First-principles data

compound	space group	case	method	remark	result	measured
Tl4Nb2S11	No. 2	-	BLYP	it relaxed far from the starting structure	computed direct gap Eg^dir 1.37 eV	-
BaZnF4	No. 36	-	revPBE+D3	of the electrons alone, at long wavelengths	refractive index 1.57; n_max − n_min 0.0404	refractive index 1.5215 (single crystal, greatest principal value, along c axis (A21am setting))
TlTaS3	No. 62	-	vdW-DF3-opt2	-	computed direct gap Eg^dir 0.38 eV	optical gap 0.78 eV (at an unstated temperature)
InGaO3 II	-	based on the r2SCAN crystal structure	r²SCANh	-	computed VBM–CBM gap 3.1 eV	InGaO3 (β-Ga2O3 type, C2/m): band gap 3.3 eV (approximate)
CdCl2-type NiCl2	R-3m	-	B3LYP	it relaxed far from the starting structure	computed VBM–CBM gap 4.1 eV	band gap 4.7 eV (single crystal, 100 K, photoconductivity)
orthorhombic perovskite ScAlO3	-	-	r²SCANh	-	compression modulus 234 GPa	bulk modulus 218 GPa (isothermal equation of state from diffraction to 5.2 GPa)
cubic SrTiO3	Pm-3m	-	revPBE+D3	-	unit-cell parameter a 3.911 Å	a = 3.905 Å (diffraction)
CsCl-type TlCl	-	-	HSEsol	-	formation energy from the elements -1.0 eV/atom	formation enthalpy -204.9 kJ/mol, or -1.062 eV/atom (298 K)
theta-CuAl2	-	-	LAK	-	formation energy from the elements -0.1 eV/atom	formation enthalpy -40.2 kJ/mol (θ)
spinel CdCr2O4	-	-	r²SCAN+D3	the highest of several; with HSE06's ε∞	longitudinal-optical (LO) phonon frequency at the Brillouin zone center 694 cm-1	-
Ruddlesden–Popper Sr3Ti2O7	No. 139	-	vdW-DF-cx	-	formation energy from the elements -3.3 eV/atom	-
monazite NdPO4	-	-	r²SCAN0	-	formation energy from the elements -3.4 eV/atom	formation enthalpy -1965 kJ/mol (monazite, powder, 298.15 K, high temperature drop solution calorimetry)